DFT results

crystal; space group; system; experiment; theory; remark; volume [Å³/atom]
PtCoO2; R-3m; P = 5 GPa; -; DFT (r2SCAN); -; 10.1
ordered Ga0.5Al1.5NSb; P3m1; -; -; DFT-PBEsol; -; 17.2
Ge2SnTe4; C2/m; -; -; rev-vdW-DF2; -; 31.4
LiAgGa2Te4; I-4; +2.4% uniaxial deformation along [110]; -; vdW-DF3-opt1; -; 30.1
Cu4Si; I4/m; +1.5% uniaxial strain along [001]; -; optB88-vdW; -; 12.2
Pb3ZnSTe2Se; Pm; -; -; hybrid DFT (HSE06); -; 31.4
Mn2InSn; P4/mmm; -; -; DFT-PBEsol; not the ground state; 16.7
Co2NiSi3P6; C2; -; -; DFT (LDA); -; 16.1
V2Cu2C; R-3m; -; -; rMS-RPBEl; -; 11.6
CaAl2Ge2O8; P-3; -; -; PBEsol+D3; -; 13.6
Ba2ZrMnO6; Fm-3m; -; -; HISS; not the ground state; 12.9
wurtzite BAs; P63mc; -3% uniaxial strain along [0001]; unstrained BAs (F-43m): volume = 13.63 Å³/atom (diffraction); CHGNet 0.3.0 (machine-learned potential); -; 13.9